Computed values

NaLiS2 (P-3m1, #164) by PBEsol => harmonic average of the effective mass of holes over crystal directions 1.446 mₑ, configurational energy (P63/mmc ordering taken as zero) 31.26 meV per atom
Nb3Cr2N5 (C2/m, #12) by PBE => softest optical mode frequency at q = 0 (negative if unstable) -75.55 1/cm
NbV2MoS6 (R3, #146), +0.5% isotropic strain within the (0001) plane by BLYP (remark: doubtful: it relaxed to a cell whose proportions differ from the given one's by over 8%) => density of electronic states g(E) within roughly 0.2 eV on either side of the Fermi level 0.663 states/eV per atom, electron spin polarization in an energy window around EF 37.87 %, largest atomic spin magnetic moment 1.908 μB, energy difference ΔE with respect to the unstrained lattice -0.052 meV per atom, avg. in-plane stress (+ = tension) 0.296 GPa
LaLuO3 (P3m1, #156) by PBEsol => E_f -3.5 eV/atom
AlGaO3 (R3c, #161) by PBE0 => theoretical minimum vertical band gap 6.887 eV; vs experimental value: AlGaO3 (alloy, R-3c): band gap = 6.45 eV (film, XPS energy-loss onset)
SrCaBr4 (P4/nmm, #129), at the lattice parameters of SrPbBr4 by rev-vdW-DF2 => theoretical band gap 2.7 eV
NiAg (P-6m2, #187) by WC (remark: doubtful: it includes the strain energy of another functional's geometry) => E_f 0.3 eV/atom
GdNdNi12P7 (P-6, #174) by PBE+U => E_f -0.8 eV/atom
Ti2ZnSn (Pmmm, #47), under 4.5 GPa pressure by PET-OMat-S (machine-learned potential) => volume 17 A^3/atom
L12 Ni3Fe (Pm-3m, #221) by PBEsol => E_f -0.1 eV/atom
isoferroplatinum (Pt3Fe) by r2SCAN+rVV10 => magnetic moment 1.2 μB/atom; vs experimental value: Fe0.25Pt0.75 (alloy, Fm-3m): saturation moment per atom = 0.94 μB (4.2 K, magnetization)
HfSnS4, sheet, on the lattice of TiSnS4 by r2SCAN => electron affinity (EA) 6.1 eV
In4Al3P7 (R3m, #160) by GFN1-xTB (tight binding) (remark: without LO-TO splitting) => highest optical phonon frequency at Γ 390 1/cm
LiInPCl (R3m, #160), under 2 GPa pressure by CHGNet 0.3.0+D3(BJ) (machine-learned potential) => softest optical mode frequency at q = 0 (negative if unstable) 43.01 1/cm
Ge4SSe3 (Pm) by r2SCAN (remark: doubtful: it includes the strain energy of another functional's geometry) => E_f -0.2 eV/atom
Sr2NbSnO6 (P4/mmm, #123) by PBEsol => compression modulus 124 GPa
LiAgClBr (P4/mmm, #123), +2.4% biaxial strain in (100), no Poisson relaxation by PBE+D3 (remark: without LO-TO splitting) => highest optical phonon frequency at Γ 140 1/cm
Ru8N5 (P4/mmm, #123) by PBEsol => volume 11 A^3/atom
InGa2AlO6 (Cm), -0.8% biaxial strain in the (001) plane by PBEsol (remark: doubtful) => harmonic average of the effective mass of holes over crystal directions 3.323 mₑ
HfWTe8 (P422, #89) by MACE-MPA-0 (machine-learned potential) => arithmetic mean of the Voigt and Reuss shear moduli 23.40 GPa, Hill Young's modulus EH 57.75 GPa, C11 74.60 GPa, C12 25.49 GPa, C13 11.00 GPa, C33 81.77 GPa
AgMg2GaSe4 (Pmn21), +3.6% biaxial strain in the (010) plane, other dimensions held by r2SCAN => effective mass of electrons 0.17 mₑ
Hg2SSe (R-3m, #166) by PBE (remark: doubtful) => E_f 0.0 eV/atom
Sr2CaO3 (P-3m1) by revPBE+D3 => softest optical mode frequency at q = 0 (negative if unstable) 100.8 1/cm
HfMo2Cr (P2/m), +1.12% shear strain between [010] and [100] by PBEsol => density of electronic states g(E) within roughly 0.2 eV on either side of the Fermi level 0.847 states/eV per atom, mean carrier speed at the Fermi energy 4.427 10⁵ m/s, energy difference ΔE with respect to the unstrained lattice 0.475 meV per atom, τ_shear 0.903 GPa